Simulation summary

compound & symmetry & case & functional & remark & result & observed \\
\hline
rock-salt MgS & Fm-3m & gap: own, wavelength: 633, height: 127 & MPB, on r2SCAN+rVV10 & - & smallest distance between the centers of two waveguides for 633 nm light 825 nm & - \\
C40 chromium disilicide & P6$_{2}$22, no. 180 & - & r²SCAN & - & atomic volume 11.6 Å³ per atom & volume = 12.02 Å³/atom (diffraction) \\
alpha-Ga$_{4}$GeO$_{8}$ & - & temperature: 300, grain: 20 & GGA-PBEsol & - & phonon thermal conductivity κ$_{ph}$ in the best heat-conducting direction at 300 K (Boltzmann transport, PBEsol functional) 20.91 W/(m K); average κ$_{L}$ at 300 K without isotope scattering (PBEsol, phonon BTE) 14.07 W/(m K); proportion of heat-carrying phonon scattering caused by 4-phonon interactions at 300 K (Peierls-Boltzmann equation, DFT-PBEsol) 5.1 %; phonon mean free path at 50% cumulative lattice thermal conductivity at 300 K (BTE, PBEsol) 54.4 nm; κ$_{lat}$ (a axis, 300 K, PBEsol BTE) 8.74 W/(m K); b-axis lattice thermal conductivity κ$_{lat}$ at 300 K (PBEsol, phonon BTE) 20.91 W/(m K) & - \\
Ho$_{2}$S$_{2}$Se & Immm, no. 71 & - & HSE & 4f levels left out & theoretical lowest direct bandgap 3.09 eV & - \\
GaHf$_{4}$Si & P4/mcc, no. 124 & (101) face & r²SCAN & - & specific surface energy 2.14 J m⁻² & - \\
S$_{4}$SrY$_{2}$ & Pnma, no. 62 & - & r²SCAN & - & modulus of rigidity 34 GPa; modulus of elasticity 87 GPa & - \\
WAl4 & Cmmm & - & GGA-PBEsol & - & atomic volume 17.6 Å³ per atom & - \\
BMgNaO$_{3}$ & C2/c, no. 15 & - & r²SCAN & - & magnetization M 0.00 μB/atom & - \\
CuHgIS & Pna2$_{1}$, no. 33 & - & DEVSIM, from AMSET on HSE06's bands & - & on-state drain current per unit width of the n-channel device 495 μA/μm & - \\
Hf$_{2}$SbZr & P4$_{2}$/mmc, no. 131 & - & r²SCAN & - & K$_{0}$ 116 GPa & - \\
Ba$_{3}$O$_{13}$V$_{4}$ & C2/c, no. 15 & - & r2SCANh & - & ε$_{s}$ 9.6 & static permittivity = 9.6 (polycrystal, microwave dielectric measurement) \\
BeCdGe$_{2}$N$_{4}$ & I$\bar{4}$, no. 82 & (102) face & r²SCAN & - & specific surface energy 1.72 J m⁻² & - \\